First-principles data

At the DFT-LDA level, potassium selenide (K$_{2}$Se) (space group #62) shows a volume per atom of 31.2 Å³/atom. Experimentally, K2Se (Fm-3m) has a volume of 37.69 Å³/atom (diffraction).